Computed values

ordered Cs0.75K0.25O2 (No. 5) by DFT-LDA => DOS near E_F (about ±0.4 eV) 1.250 states/eV per atom
Nb3Ta10 (No. 2), at 3 GPa by PET-MAD-S 1.6 (machine-learned potential) => volume 17.8 Å^3/atom
germanium dioxide (GeO2) (No. 14) by GGA-PBEsol => volume 17.6 Å^3/atom [expt.: GeO2 (P42/mnm): volume = 9.20 Å³/atom (diffraction)]
C16H4F6P2Se2 (No. 2), at 1.5 GPa by rVV10 => volume 11.8 Å^3/atom
La3Si2C2 (No. 139) by SevenNet-l3i5 (machine-learned potential) (remark: without LO-TO splitting) => maximum zone-center phonon frequency (no LO-TO splitting) 898 1/cm
ordered In0.5Ga0.5N (No. 160) by MS2 => theoretical band gap E_g 0.17 eV [expt.: In0.5Ga0.5N (alloy, wurtzite, P63mc): band gap = 1.75 eV (film, 295 K, optical absorption)]
Cu2CdSnTe4 (I-42m) by HSE06 hybrid DFT => theoretical band gap E_g 0.67 eV
ordered Cd0.2Hg0.8Te (No. 82) by revTPSS => formation enthalpy -0.15 eV per atom
antimony oxysulfide (Sb2OS2) (No. 12) by DD-PBE0 => theoretical band gap E_g 1.76 eV
Cd2Ta5C3 (No. 166) by PET-OMAD-S (machine-learned potential) => compression modulus 160 GPa
In4Pt3IrSr2 (No. 115), at 1.5 GPa by r2SCAN meta-GGA => DOS near E_F (about ±0.2 eV) 0.448 states/eV per atom
CIN (P4/nmm), on the lattice of CBrN by HSE06+D3 => conduction-band effective mass 1.06 m_0